Simulation summary

| Crystal | Symmetry | Theory | Average volume per atom [Å³/atom] | experimental value |
|---|---|---|---|---|
| ZnInSb₂ | I4̄2d | r2SCAN+rVV10 | 30.7 | - |
| La₃Ru₂Zn₄ | C2/m | DFT (r2SCAN) | 22.1 | - |
| Hf₄GeP | P4/mcc | DFT (r2SCAN) | 18.4 | - |
| CsCu₂Br₂Cl | Cmcm | r2SCAN+rVV10 | 26.8 | - |
| EuAgIn | Imm2 | DFT (r2SCAN) | 26.1 | - |
| CaZnAsF | P4/nmm | DFT (r2SCAN) | 17.3 | - |
| CuScS₂ | P2/m | DFT (r2SCAN) | 18.1 | CuScS2 (P3m1): volume = 18.40 Å³/atom (diffraction) |
| CaCuZn₃ | Cmcm | DFT (r2SCAN) | 17.9 | - |